DFT results

Within DD-RSH-CAM+SOC, orthorhombic RhAsTe in Pca21, orthorhombic is found to have a calculated smallest direct gap of 1.139 eV.
Within MS0, CsBe4As3 in P4/mmm is found to have a calculated smallest direct gap of 0.988 eV.
triclinic ordered Mo0.75W0.25O3 in P1, triclinic (-3% equibiaxial strain in (001)) was studied in HSE06, where its calculated smallest direct gap equals 2.918 eV, its elastic strain energy equals 5.726 meV per atom and its mean biaxial stress (tension positive) equals -2.417 GPa.
TeSe2 in C2 (+1.6% uniaxial strain along [010]) was studied in r²SCAN+D3(BJ), where its calculated smallest direct gap equals 0.923 eV.
Within HSE06, tetragonal Zn2CdBeS4 in I-42m, tetragonal is found to have a calculated smallest direct gap of 3.449 eV.
Ag2GeCdCl6 in R3 was studied in GW (G₀W₀@r²SCAN), where its calculated smallest direct gap equals 4.444 eV.
Within PBEsol, calcite CaCO3 (at p = 5 GPa) is found to have a calculated smallest direct gap of 5.132 eV.
tetragonal Zn2MgO3 in I-4m2, tetragonal (-1% equibiaxial strain in (001)) was studied in RS-DDH, where its calculated smallest direct gap equals 3.799 eV. As measured, Zn2MgO3 (alloy, P63mc) has a band gap of 3.99 eV (film, optical transmission).
trigonal Si3Ge2Sn in P3m1, trigonal was studied in HLE17 (remark: doubtful: the gap is so narrow that the bands may be crossed or inverted), where its calculated smallest direct gap equals 0.040 eV.
tetragonal GaK4Br5 in I4, tetragonal (+1% equibiaxial strain in (001)) was studied in LDA, where its calculated smallest direct gap equals 3.075 eV.
Within HSE06, CuAgB2S4 in I-4 (+1.2% biaxial strain in the (100) plane) is found to have a calculated smallest direct gap of 3.108 eV, an elastic strain energy of 2.029 meV per atom and a mean biaxial stress (tension positive) of 1.774 GPa.
Within B1WC, cubic AlPtHfLi in F-43m, cubic (in the LiHfPtIn lattice) is found to have a calculated smallest direct gap of 2.519 eV.
Within HSE06, alpha-MoO3 in Pnma, orthorhombic is found to have a calculated smallest direct gap of 0.982 eV. In experiments on MoO3 (orthorhombic alpha-MoO3, Pnma), the smallest direct gap is 3.2 eV (nanostructure, diffuse reflectance spectroscopy).
Within PBEsol, monoclinic CrMgO4 in P21/c, monoclinic (in the MgMoO4 lattice) is found to have a calculated smallest direct gap of 2.781 eV.
rhombohedral HfSrO3 in R-3c, rhombohedral (in the SrTiO3 lattice) was studied in DD-RSH-CAM, where its calculated smallest direct gap equals 7.426 eV. When HfSrO3 (Pnma) is measured, the band gap is 6.1 eV (film, spectroscopic ellipsometry).
tetragonal B2PN in P-4m2, tetragonal was studied in PBEsol, where its calculated smallest direct gap equals 0.294 eV.
trigonal ordered AlP0.5Sb0.5 in P3m1, trigonal (+3% (0001) biaxial strain, out-of-plane dimension fixed) was studied in PBEsol (remark: doubtful: the gap is so narrow that the bands may be crossed or inverted), where its calculated smallest direct gap equals 0.081 eV.
Within HSE06+D3(BJ), trigonal SnGaSe3 in P-31m, trigonal is found to have a calculated smallest direct gap of 1.101 eV.
Within r²SCAN0, rhombohedral ordered Mg0.5Zn0.5O in R3m, rhombohedral (+3.6% equibiaxial strain in (10-10)) is found to have a calculated smallest direct gap of 4.180 eV. As measured, Mg0.5Zn0.5O (alloy, P63mc) has a band gap of 4.5 eV (film).
Within HSE06, rhombohedral ZnMgSSe in R3m, rhombohedral is found to have a calculated smallest direct gap of 2.742 eV.
monoclinic SnSi2 in C2/m, monoclinic was studied in PBEsol, where its calculated smallest direct gap equals 0.533 eV.
orthorhombic Ta2O5 in Cmmm, orthorhombic was studied in HSE06, where its calculated smallest direct gap equals 4.227 eV. When Ta2O5 (Amm2) is measured, the band gap is 4.0 eV (powder, diffuse reflectance).
FeAs2 in Pnnm (at 4 GPa) was studied in HSE06 (remark: doubtful: the k-points may have missed a band edge, or a crossing of bands), where its calculated smallest direct gap equals 1.785 eV.
tetragonal GaInCu2S4 in I-4, tetragonal (+1.5% axial strain in the [110] direction) was studied in DD-RSH-CAM, where its calculated smallest direct gap equals 2.220 eV.
Within r²SCAN50, Cs2YbCl4 in I4/mmm (-0.75% biaxial strain in the (001) plane) is found to have a calculated smallest direct gap of 6.905 eV, an elastic strain energy of 0.657 meV per atom and a mean biaxial stress (tension positive) of -0.388 GPa.
Within GW (G₀W₀@r²SCAN), monoclinic Cu2CsCl2I in P21/m, monoclinic is found to have a calculated smallest direct gap of 3.532 eV.
Al4PAs3 in P-4m2 was studied in HSE06, where its calculated smallest direct gap equals 2.128 eV.
Within DD-RSH-CAM, tetragonal K6S2Se in I4/mmm, tetragonal is found to have a calculated smallest direct gap of 4.522 eV.
orthorhombic In6P5As in Pmm2, orthorhombic was studied in HSE06, where its calculated smallest direct gap equals 1.162 eV.
rhombohedral MoLi3O3F3 in R3, rhombohedral (+1% equibiaxial strain in (0001)) was studied in DD-PBE0, where its calculated smallest direct gap equals 7.467 eV.
Within PBEsol, orthorhombic Al2In2As3P in Amm2, orthorhombic is found to have a calculated smallest direct gap of 0.828 eV.
Within HISS, rhombohedral Cd3HgS3Se in R3m, rhombohedral is found to have a calculated smallest direct gap of 1.577 eV.